Calculated properties

TaSbO5 (Pmc21, orthorhombic) was studied in r²SCAN, where its electron effective mass equals 0.48 electron masses.
Within r²SCAN, barium ruthenium niobium oxide (Ba2RuNbO6) (P4/mmm, tetragonal) is found to have a theoretical band gap of 0.00 eV.
Within MACE-MPA-0 (machine-learned potential), Ba2ZnAsBi (Ima2, orthorhombic) (+0.8% uniaxial strain along [100]) is found to have a volume of 35.1 Å³ per atom.
In the lab, MgS (Fm-3m) shows a volume of 17.61 Å³/atom (diffraction). Within PBEsol, MgS (F-43m) is found to have a volume of 22.6 Å³ per atom.
the Pt-Cu-Al compound PtCuAl3 (P-3m1, trigonal) was studied in revPBE, where its density of states within about 0.2 eV of the Fermi level equals 0.173 states/eV per atom.
Within r2SCAN+rVV10, K2Na2OI2 (I4/mmm, tetragonal) (+5.4% shear strain between [100] and [001]) is found to have a theoretical smallest direct gap of 1.931 eV.
Within PBE, Zn2SSe (F-43m) is found to have an energy relative to the R3m order of 0.009 meV/atom.
Within EAM (force field), beta′-MgAg (+3% biaxial strain in the (001) plane) is found to have an energy relative to the unstrained cell of -0.027 meV/atom and a mean in-plane stress, positive in tension of 0.162 GPa.
Within PET-OMat-S (machine-learned potential), the Hf-Sc-Fe compound HfSc2Fe (P4/mmm, tetragonal) is found to have a volume of 19.2 Å³ per atom.
HfTiI8 (P2) (+1% uniaxial strain along [010]) was studied in PBE0, where its theoretical band gap equals 2.55 eV.
Within PBEsol, molybdenum manganese silicide (MoMn2Si) (Fm-3m, cubic) is found to have a density of 8.287 g/cm³, a mean distance to the nearest neighbour of 2.478 Å, a lattice constant a of 5.723 Å and a mean distance from the Mo site to its 8 nearest neighbours of 2.478 Å.
SiGe (P-6m2) was studied in PBE, where its lattice constant a equals 3.954 Å, its lattice constant c equals 6.522 Å, its density equals 3.787 g/cm³, its mean distance to the nearest neighbour equals 2.403 Å, its shortest distance from Ge to its first shell of neighbours equals 2.426 Å and its longest distance from Ge to its first shell of neighbours equals 2.501 Å.
Measurements on unstrained BaMnSb2 (I4/mmm) find a = 4.53, c = 24.34 Å (diffraction). Within PBE, barium manganese antimonide (BaMnSb2) (I4/mmm, tetragonal) (+1.2% biaxial strain in the (001) plane) (remark: not the ground state) is found to have a lattice constant a of 4.537 Å, a density of 5.804 g/cm³ and a mean distance to the nearest neighbour of 3.076 Å.
A sheet of CuScAsCl was studied in r²SCAN (remark: doubtful), where its work function equals 3.56 eV.
HfSnS4 (P-3m1) (on the lattice of HfSnSe4) was studied in rev-vdW-DF2, where its shear modulus (Hill average) equals 12.99 GPa, its Young's modulus (Hill average) equals 28.69 GPa, its elastic constant C11 equals 91.13 GPa, its elastic constant C12 equals 12.33 GPa and its elastic constant C13 equals -1.98 GPa.
SnGe2SiO8 (Pm) (-1.5% uniaxial strain along [010]) was studied in rigid-ion Morse (force field), where its volume equals 9.7 Å³ per atom.